DFT results

crystal; space group; theory; result; observed
BaGa2SiS6; P1, triclinic; GGA-PBE; ΔHf -1.04 eV atom⁻¹; -
orthorhombic chrome carbide; -; GGA-PBE; ΔHf -0.12 eV atom⁻¹; formation enthalpy = -21.01 kcal/mol (orthorhombic)
YCoSn; P-62m, hexagonal; GGA-PBE; average volume per atom 19.8 A^3/atom; -
Ag2SrGeS4; Pmn21; r²SCAN; calculated energy gap 1.69 eV; Ag2SrGeS4 (tetragonal Ag2BaGeS4 type, I-42m): band gap = 1.73 eV (powder, diffuse reflectance)
Rb2Al2Se3S; C2, monoclinic; HSEsol; "calculated smallest valence-to-conduction band separation at the same k-point 3.10 eV; ρ 3.60 g cm⁻³; decomposition energy (negative if stable) 73 meV per atom"; -
CoMn2ReO6; R3, rhombohedral; r²SCAN+U; "ρ 6.77 g cm⁻³; electronic density of states at the Fermi level N(EF) 0.207 per eV per atom"; -
InBr (indium(I) bromide); Fm-3m, cubic; r²SCAN; average volume per atom 36.4 A^3/atom; InBr (Cmcm): volume = 32.67 Å³/atom (diffraction)
Li2Co2(SO4)3; I222, orthorhombic; r²SCAN+U; "maximum atomic magnetic moment μ_max 2.54 Bohr magnetons; magnetization 0.00 T; energy change from FM to the most stable non-FM ordering -4 meV per magnetic atom"; -
Zn7In11Ge7P25; P1; r²SCAN; average volume per atom 22.3 A^3/atom; -
VPoCl6; P-31m, trigonal; r²SCAN with spin-orbit coupling in second variation; orbital magnetic moment of the most magnetic atom (r2SCAN) -0.010 Bohr magnetons; -
Mo2IrB6; Cmcm, orthorhombic; r²SCAN; average volume per atom 9.3 A^3/atom; -
grattarolaite (Fe3O3(PO4)); -; r²SCAN; calculated energy gap 1.85 eV; -